DFT results

r²SCAN+rVV10 gives F2 Fe2 O1 Pb2 S2 in I4/mmm, no. 139 (-2% (001) biaxial strain) a magnetic moment per atom of 0.89 μ_B/atom.
DD-PBE0 predicts that K2AuH in R-3m has a calculated minimum direct band gap of 3.591 eV.
hybrid DFT (HSE06) gives B4 Ga3 P7 in I-4m2, no. 119 (-2% (100) biaxial strain) a V/N of 14.5 Å³ per atom.
MACE-MPA-0+D3(BJ) (machine-learned potential) gives As1 H1 Hg1 Sr1 in P3m1, no. 156 a formation energy from the elements of -0.54 eV/atom.
HSE12 predicts that Al4 N3 P1 in I-42m, no. 121 has a calculated band gap of 2.21 eV.
rSCAN gives Al2 Ru1 in Fddd, no. 70 (-1% (001) biaxial strain) a V/N of 13.5 Å³ per atom.
SevenNet-0 (machine-learned potential) predicts that Hf2 N3 Y1 in P-3m1, no. 164 (ε_[0001] = -2%, uniaxial) has an E_strain of 3.393 meV per atom and a σ (uniaxial, tension positive) of -4.248 GPa.
hybrid DFT (HSE06) predicts that Cs2 F5 Fe1 in P4/mmm, no. 123 has a formation energy from the elements of -2.85 eV/atom.
PET-MAD-S 1.6 (machine-learned potential) gives CdZnSi2As4 in I-4 (-1% biaxial strain in the (100) plane) (remark: without LO-TO splitting) a highest optical phonon frequency at Γ of 390 cm-1.
hybrid DFT (HSE06) predicts that Ni3 Rh1 in I4/mmm, no. 139 (remark: doubtful: the cell isn't fully relaxed) has a V/N of 12.2 Å³ per atom.
optB88-vdW predicts that Cs2 I6 Pd1 in Fm-3m, no. 225 (remark: doubtful: the gap is so narrow that the bands may be crossed or inverted) has a calculated band gap of 0.04 eV.
DFT (r2SCAN) predicts that Be1 Se2 Te3 Zn4 in Cm, no. 8 has a d_min(Te–first shell) of 2.466 Å and a largest Te–ligand distance in the first coordination shell of 2.645 Å.
hybrid DFT (HSE06) predicts that Sn2SiC in Cm has a V/N of 21.3 Å³ per atom.
hybrid DFT (HSE06) gives Mg2 O5 Zn3 in Cm, no. 8 (constrained to the Cd2Zn3O5 lattice) (remark: without LO-TO splitting) a highest optical phonon frequency at Γ of 522 cm-1.
hybrid DFT (HSE06) gives Al1 B4 Cr4 In1 in C2/m, no. 12 a V/N of 9.8 Å³ per atom.
vdW-DF-cx gives Hf1 Pt1 Te6 Zr1 in Cm, no. 8 (remark: doubtful: it includes the strain energy of another functional's geometry) a formation energy from the elements of -0.63 eV/atom.
rev-vdW-DF2 gives Fe2Ni3Cu in P4/mmm a magnetic moment per atom of 1.09 μ_B/atom.
BEEF-vdW predicts that MnTe2 (manganese ditelluride) in P-3m1, no. 164 has a V/N of 27.5 Å³ per atom. Experiment gives MnTe2 (Pa-3) a volume of 27.89 Å³/atom (diffraction).
PET-OMAD-S (machine-learned potential) gives Sr2HfS4 in Pbam a V/N of 24.1 Å³ per atom.
hybrid DFT (HSE06) predicts that MgBeGe2P4 in I-4 has a calculated band gap of 1.90 eV.
DFT (r2SCAN) gives InAl4BP6 in P3m1 a mh* (harmonic average over directions) of 0.338 m_e.
DFT-PBEsol predicts that B2 Fe1 In1 O6 in R-3, no. 148 (ε_[11-20] = +2%, uniaxial) (remark: not the ground state) has a lowest Γ-point phonon frequency excluding acoustic modes (imaginary reported as negative) of 168.0 cm-1.
PET-OMat-S (machine-learned potential) gives LaRhAs in I41md (remark: without LO-TO splitting) a highest optical phonon frequency at Γ of 233 cm-1.
hybrid DFT (HSE06) predicts that As1 B3 Ga1 N3 in P3m1, no. 156 has a formation energy from the elements of -0.15 eV/atom.
r²SCAN+D3(BJ) predicts that S5 Se1 Sn3 in P3m1, no. 156 (+1.5% (0001) biaxial strain) has a lowest Γ-point phonon frequency excluding acoustic modes (imaginary reported as negative) of 22.02 cm-1.
DFT-PBEsol predicts that CdIn2Se4 (cadmium indium selenide) in I-42m, no. 121 (remark: doubtful) has an average electronic part of the relative permittivity of 8.314 and an orientationally averaged refractive index in the long-wavelength limit of 2.883.
DFT-PBEsol predicts that Co1 Cu2 Ni3 Sn2 in Fmmm, no. 69 has a bulk modulus K of 177 GPa.
DFT-PBEsol predicts that Y2AsSe in Pmmn (on the lattice of La2AsSe) has a N(E) within ~0.2 eV of EF of 0.360 states/eV per atom.
SevenNet-l3i5 (machine-learned potential) gives BaMgO2 in P4/nmm a V/N of 15.7 Å³ per atom.
hybrid DFT (HSE06) predicts that Pd1 Sn1 in P6_3/mmc, no. 194 (constrained to the AuSn lattice) has a lowest Γ-point phonon frequency excluding acoustic modes (imaginary reported as negative) of 61.63 cm-1.
vdW-DF2 gives Ag1 Cl3 Zn1 in Cmc2_1, no. 36 a mh* (harmonic average over directions) of 2.972 m_e, a Hill shear modulus of 3.96 GPa, a Hill-averaged Young's modulus of 11.15 GPa and a ν (Hill average) of 0.408.
PET-MAD-S 1.6 (machine-learned potential) gives Cu3 Mg2 Sc2 in R-3m, no. 166 a bulk modulus K of 61 GPa.